Formula	Symmetry	System	Method	Remark	Result	lab value
SmPtSb	P63mc	-	the Hubbard-I limit (on PBEsol, with multiplets scaled to measurement)	-	position of the empty 4f level relative to E_F 1.19 eV; Ln valence from DFT+Hubbard-I 3	-
TlHgCl3	Pm-3m	-	r2SCAN+rVV10	-	formation energy -0.9 eV atom⁻¹	-
Ce2Mn2Co15	R-3m	-	r2SCAN meta-GGA	-	atomic volume 13 Å³ per atom	-
LuCo2InO6	Pmc21	-	r2SCAN meta-GGA	-	bulk modulus B 226 GPa	-
MnSc2CrO6	P21/c	-	HSE06 hybrid DFT	-	theoretical band gap 3.5 eV	-
MoTe2	R-3m	-	HSE06 hybrid DFT	-	theoretical band gap 1.3 eV	MoTe2 (2H hexagonal, P63/mmc): band gap 0.83 eV
TiICl2	Cmcm	-	r2SCAN+U+rVV10	-	formation energy -1.5 eV atom⁻¹	-
SrCuPt2O6	Cmmm	-	r2SCAN meta-GGA	-	atomic volume 12 Å³ per atom	-
ReAlSi	P4/mmm	-	r2SCAN meta-GGA	-	atomic volume 13 Å³ per atom	-
CrFeP2	P21/m	-	r2SCAN meta-GGA	-	mass density 5.71 g/cc; energy relative to competing phases 71 meV/atom; atomisation energy per atom 4.17 eV atom⁻¹; total DOS at the Fermi energy 0.38 per eV per atom	-
PtIn2	Fm-3m	-	r2SCAN meta-GGA	-	G 31.4 GPa; E 85.8 GPa	-
Na2NiVCl6	R3	-	r2SCAN+U	-	net magnetic moment μ 0.1 μ_B/atom	-
EuBi(BO3)2	R-3	-	r2SCAN+rVV10	the magnetic order is undecided	net magnetic moment μ 0.6 μ_B/atom	-
LiYCoH5	P4/nmm	-	r2SCAN meta-GGA	-	atomic volume 10 Å³ per atom	-
LiAgF4	C2/m	-	r2SCAN meta-GGA	-	formation energy -1.9 eV atom⁻¹	-
RaTe2	I4/mcm	-	r2SCAN+rVV10	-	formation energy -1.4 eV atom⁻¹	-
LaWN3	C2/c	-	r2SCAN meta-GGA	-	atomic volume 17 Å³ per atom	-
Lu2AuIn	Fm-3m	-	r2SCAN meta-GGA	-	atomic volume 23 Å³ per atom	-
CsY5CoI8	P4/m	-	PET-OMat, harmonic, on a structure that the potential relaxed and DFT didn't	-	MLIP-predicted lowest ω_opt(Γ) (< 0 if imaginary) 24 1/cm; ML-potential frequency of the top Gamma-point phonon excluding the LO shift 245 1/cm; MLIP-predicted frequency of the softest cell-doubling mode (negative for an unstable mode) 18 1/cm; frequency of the most unstable phonon mode with a machine-learned interatomic potential (negative, or 0 if all modes are stable) 0 1/cm; highest phonon wavenumber calculated with a machine-learning force field 250 1/cm; average vibrational frequency calculated with a machine-learned force field 89 1/cm	-
CdI2-type ferrous iodide	-	-	r2SCAN+rVV10	-	formation energy -0.3 eV atom⁻¹	formation enthalpy -116.4 kJ/mol (298 K)
Co3Ni2Cu	P-3m1	double counting: fixed, kelvin: 600	PBEsol+DMFT at 600 K with a fixed double counting	-	DMFT magnetic-ion character of the band-edge states (lesser of the two edge values, 0 if there is no gap or a broad band defines it) 0.0 %	-
(CNCl)3(CO2)	Pmm2	-	r2SCAN meta-GGA	-	mass density 1.57 g/cc; energy relative to competing phases 345 meV/atom; atomisation energy per atom 4.61 eV atom⁻¹	-
Li3I2Cl	I-4m2	-	r2SCAN+rVV10	-	formation energy -1.6 eV atom⁻¹	-
TiV2Cr	F-43m	-	GGA-PBE	-	formation energy 0.1 eV atom⁻¹	-
YNi4B4	P42/nmc	-	r2SCAN meta-GGA	-	net magnetic moment μ 0.0 μ_B/atom	-
Th2S3-type titanium sesquioxide	Pnma	-	r2SCAN+U	-	atomic volume 9 Å³ per atom	Ti2O3 (R-3c): volume 10.44 Å³/atom (diffraction)
Ba2SrZr3O9	P63/m	-	r2SCAN meta-GGA	-	formation energy -3.5 eV atom⁻¹	-
CsPH2	P21	-	G₀W₀@r2SCAN, before the exciton	-	theoretical fundamental gap from G0W0 without electron–hole interaction 4.07 eV	-
KPrTe4	P4/nbm	-	r2SCAN meta-GGA	4f levels left out	theoretical band gap 0.5 eV	-
SrCaGe	Pnma	temperature: 900, doping: 20	r2SCAN meta-GGA	-	dual-sign Seebeck coefficient at 900 K 0 uV/K	-
Mg2NiH6	Fm-3m	-	GGA-PBE	-	formation energy -0.1 eV atom⁻¹	-
Eu2SiO4	Ama2	-	r2SCAN meta-GGA	-	maximum local magnetic moment 6.72 Bohr magnetons; saturation magnetization 1.61 T; energy gain of the FM state over the most stable alternative spin configuration 13 meV per magnetic atom	Eu2SiO4 (P21/c): ordered moment 6.45 μB (for Eu, saturation magnetization per Eu ion); Eu2SiO4 (orthorhombic, Pnma): saturation moment per atom 1.71 μB (powder, 0 K)